Benchmark for C12H14CoF2N2O8 (C2/m)

Volume
- calculated, r2SCAN+rVV10: 9.11 Å³/atom
- experiment: 9.67 Å³/atom (293 K, diffraction)